RuBe₂H₆ in R3̄ by r²SCAN -> calculated least direct gap 3.82 eV
orthorhombic PrBO₃ by r²SCAN (remark: 4f levels left out) -> calculated least direct gap 5.21 eV
KBa₃Sb₂BO₃ in P6̄m2 by HSE06 -> calculated least direct gap 1.30 eV, calculated band gap with spin-orbit coupling 1.11 eV, density 4.61 g/cm³, energy above competing phases 53 meV/atom
Ag₈HgCdIn₇AsTe₇S₇ in P1, no spin by HSEsol -> calculated least direct gap 1.19 eV, density 5.81 g/cm³
Rh₂Mo₃O₁₂ in R3̄ by HSE06 -> calculated least direct gap 3.12 eV
Ba₁₁As₄Se₅ in C2 by HSE06 -> calculated least direct gap 1.82 eV, calculated band gap with spin-orbit coupling 1.78 eV
HfNTe in P2/c by HSE06 -> calculated least direct gap 0.92 eV, calculated band gap with spin-orbit coupling 0.24 eV
ZnBeSe2 in Pm by HSE06 -> calculated least direct gap 3.15 eV, calculated band gap with spin-orbit coupling 3.08 eV
LaCoO₃ in P2₁/m by r²SCAN -> calculated least direct gap 1.80 eV; vs experimental value: LaCoO3 (rhombohedral distorted perovskite, R-3c): band gap 0.6 eV
GaSe in C2/m by HSE06 -> calculated least direct gap 2.16 eV, calculated band gap with spin-orbit coupling 2.14 eV; vs experimental value: GaSe (P-6m2): smallest direct gap 2.13 eV (10 K, quoted from Cingolani 1988); GaSe (phase not stated): band gap 2.05 eV (298 K)
Mg₃Hf₂Ta₂N₈ in C2/m by HSE06 -> calculated least direct gap 1.30 eV, density 8.63 g/cm³, energy above competing phases 87 meV/atom
Zr₄NbMo₁₂SbO₄₈ in P3 by r2SCAN+rVV10 -> calculated least direct gap 2.24 eV
YAgZnAs₂ in P3m1 by HSE06 -> calculated least direct gap 0.94 eV, calculated band gap with spin-orbit coupling 0.82 eV, density 6.45 g/cm³, energy above competing phases 42 meV/atom
SnTe in P2₁3 by HSE06 -> calculated least direct gap 1.24 eV, calculated band gap with spin-orbit coupling 1.12 eV; vs experimental value: SnTe (NaCl type, Fm-3m): band gap 0.18 eV (at L); SnTe (phase not stated): band gap 0.3 eV (4 K, approximate)
MgHf(BO₃)₂ in R3̄ by HSE06 -> calculated least direct gap 6.95 eV
CsRbSrSnO₄ in I4̄ by HSE06 -> calculated least direct gap 4.19 eV, density 4.46 g/cm³, energy above competing phases 28 meV/atom
GaAl2As3 in Pbca by HSE06 -> calculated least direct gap 2.15 eV, calculated band gap with spin-orbit coupling 1.85 eV
Cs₃KSn₄P₄ in P6₃mc by HSE06 -> calculated least direct gap 1.10 eV, calculated band gap with spin-orbit coupling 1.09 eV
LiNbSeS in P63mc by HSE06 -> calculated least direct gap 1.84 eV, calculated band gap with spin-orbit coupling 1.13 eV
Co(PO₂Cl₂)Cl·H₂O in P2₁/c by r2SCAN+U+rVV10 -> calculated least direct gap 3.55 eV
CaMg₂AsP in Pnma by HSE06 -> calculated least direct gap 2.28 eV
CsTa₂O₅F in P4₁2₁2 by HSE06 -> calculated least direct gap 5.62 eV
Cs2PdSi5Se4S8 in I4/mcm by HSE06 -> calculated least direct gap 3.10 eV
YIn₃N₄ in I4̄2m by HSE06+D3 -> calculated least direct gap 2.02 eV, calculated band gap with spin-orbit coupling 1.88 eV, density 6.47 g/cm³, energy above competing phases 127 meV/atom
CeCmO₄ in P4/mmm by HSE06 -> calculated least direct gap 1.49 eV
Cu₄O₄N in P1̄ by r2SCAN+U+rVV10 -> calculated least direct gap 1.20 eV
Y3SbSe3 in I4132 by HSE06 -> calculated least direct gap 0.88 eV, calculated band gap with spin-orbit coupling 0.69 eV
VO(AsO4) in P4/n by HSE06 -> calculated least direct gap 3.86 eV, calculated band gap with spin-orbit coupling 3.61 eV
ZrGeO₃ in C2/c by r²SCAN -> calculated least direct gap 2.81 eV
ZnMnO₂ in I4̄2d by HSE06 -> calculated least direct gap 2.13 eV, density 5.04 g/cm³, energy above competing phases 16 meV/atom
Ti₂Fe₄AlSb in P4/mmm by HSE06 -> calculated least direct gap 1.84 eV, calculated band gap with spin-orbit coupling 1.80 eV
2H-BaMnO₃ in P6₃/mmc by HSE06 -> calculated least direct gap 3.92 eV